{"compound": "orthorhombic La4NP2Bi", "space_group": "Cmcm", "method": "PBEsol", "volume [Å³ per atom]": 27.9}
{"compound": "tetragonal La4Ag3Sn", "space_group": "I4/mmm", "method": "r²SCAN", "volume [Å³ per atom]": 28.7}
{"compound": "tetragonal InSn2Se4", "space_group": "I-42d", "method": "PET-MAD-S 1.6 (machine-learned potential)", "volume [Å³ per atom]": 28.7}
{"compound": "TiVO4", "space_group": "I-4m2", "method": "CHGNet 0.3.0 (machine-learned potential)", "volume [Å³ per atom]": 11.7}
{"compound": "YNi3Tl2", "space_group": "Cmmm", "method": "PBEsol", "volume [Å³ per atom]": 17.5}
{"compound": "orthorhombic TaPd2Au", "space_group": "Fmmm", "method": "HSE06", "volume [Å³ per atom]": 15.7}
{"compound": "monoclinic Ru6Cu2IrCo6", "space_group": "Cm", "method": "PET-OMat-S (machine-learned potential)", "remark": "not the ground state", "volume [Å³ per atom]": 12.6}
{"compound": "Y3GaO", "space_group": "Cmcm", "method": "PBEsol", "volume [Å³ per atom]": 20.4}
{"compound": "monoclinic SrCaO4", "space_group": "C2/m", "method": "r2SCAN+D4", "remark": "doubtful: it relaxed to a cell whose proportions differ from the given one's by over 8%", "volume [Å³ per atom]": 13.6}
{"compound": "rhombohedral BaMg2Au", "space_group": "R3m", "method": "r²SCAN", "volume [Å³ per atom]": 30.3}
{"compound": "tetragonal Cu3Ge", "space_group": "I4/mmm", "method": "PBEsol", "volume [Å³ per atom]": 12.2}
{"compound": "orthorhombic La3Al2Ga2", "space_group": "Immm", "method": "r2SCAN+SOC", "volume [Å³ per atom]": 27.3}
{"compound": "Sc2PAs", "space_group": "P63/mmc", "method": "r²SCAN", "volume [Å³ per atom]": 20.0}
{"compound": "monoclinic Pt2S3Se", "space_group": "C2/m", "method": "r2SCAN+D3(BJ)", "volume [Å³ per atom]": 20.5}
{"compound": "triclinic BaSr3Cu4O6", "space_group": "P1", "method": "PBEsol", "volume [Å³ per atom]": 18.6}
{"compound": "trigonal Hf3ZrBi2As2", "space_group": "P3m1", "method": "r²SCAN", "volume [Å³ per atom]": 22.6}
{"compound": "tetragonal IrIn2", "space_group": "I4/mcm", "method": "r²SCAN", "volume [Å³ per atom]": 20.1}
{"compound": "orthorhombic LaGaO3", "space_group": "Imma", "method": "HSE06", "volume [Å³ per atom]": 11.8, "lab value": "LaGaO3 (Pnma): volume = 11.78 Å³/atom (diffraction)"}
{"compound": "triclinic MgHg2Se2S", "space_group": "P1", "method": "r2SCAN+rVV10+SOC", "volume [Å³ per atom]": 26.6}
{"compound": "monoclinic Pd3Zn2O8", "space_group": "C2/m", "method": "r²SCAN", "volume [Å³ per atom]": 11.3}
{"compound": "orthorhombic V3MoRu12", "space_group": "Imm2", "method": "r²SCAN", "volume [Å³ per atom]": 13.6}
{"compound": "monoclinic AlGa4NP4", "space_group": "Cm", "method": "PET-MAD-S 1.6 (machine-learned potential)", "volume [Å³ per atom]": 18.1}
{"compound": "SmCoGe", "space_group": "Pnma", "method": "MACE-MPA-0 (machine-learned potential)", "volume [Å³ per atom]": 18.2}
{"compound": "orthorhombic CdZn4Se4Te", "space_group": "Imm2", "method": "MACE-MPA-0+D3(BJ) (machine-learned potential)", "volume [Å³ per atom]": 25.0}